Computed values

[r²SCAN] CaV2O6 (C2/c): calculated direct-gap volume deformation potential aV = -0.08 eV, bulk modulus of elasticity = 37.1 GPa; vs experiment: CaV2O6 (C2/m): bulk modulus 49.1 GPa (powder, high-pressure synchrotron X-ray diffraction)
[r²SCAN] half-Heusler IrTiAs (F-43m, No. 216): calculated direct-gap volume deformation potential aV = -8.01 eV, bulk modulus of elasticity = 185 GPa
[r2SCAN+rVV10] SrCa8Bi6 (R-3): calculated direct-gap volume deformation potential aV = -0.34 eV, bulk modulus of elasticity = 29.2 GPa
[r²SCAN] Cu2BiYSr2O7 (Ima2, No. 46): calculated direct-gap volume deformation potential aV = -1.69 eV, logarithmic derivative of the magnetic moment with respect to volume = 0.36, bulk modulus of elasticity = 111 GPa
[r2SCAN+rVV10] Sn3As2Te2S4 (R-3m, No. 166): calculated direct-gap volume deformation potential aV = 4.47 eV, bulk modulus of elasticity = 41.9 GPa
[r2SCAN+rVV10] GeAs4Se7 (P-3m1): calculated direct-gap volume deformation potential aV = 3.44 eV, bulk modulus of elasticity = 36.5 GPa
[r²SCAN] GaInBa2O5 (Cmc21, No. 36): calculated direct-gap volume deformation potential aV = -1.64 eV, bulk modulus of elasticity = 80.1 GPa
[r2SCAN+U] FeSn2V3P6O24 (P1, No. 1): calculated direct-gap volume deformation potential aV = 2.45 eV, logarithmic derivative of the magnetic moment with respect to volume = 0.06, bulk modulus of elasticity = 45.8 GPa
[r²SCAN] Ca3C3S (P1): calculated direct-gap volume deformation potential aV = 0.78 eV, bulk modulus of elasticity = 63.8 GPa
[r²SCAN] Zn3GeF8 (Cm, No. 8): calculated direct-gap volume deformation potential aV = 0.24 eV, bulk modulus of elasticity = 24.7 GPa
[r2SCAN+rVV10] MgBeSn2As4 (I-4): calculated direct-gap volume deformation potential aV = -3.35 eV, bulk modulus of elasticity = 61.9 GPa
[r2SCAN+rVV10] MnAs2S4 (C2/m, No. 12): calculated direct-gap volume deformation potential aV = -2.83 eV, logarithmic derivative of the magnetic moment with respect to volume = 0.08, bulk modulus of elasticity = 23.2 GPa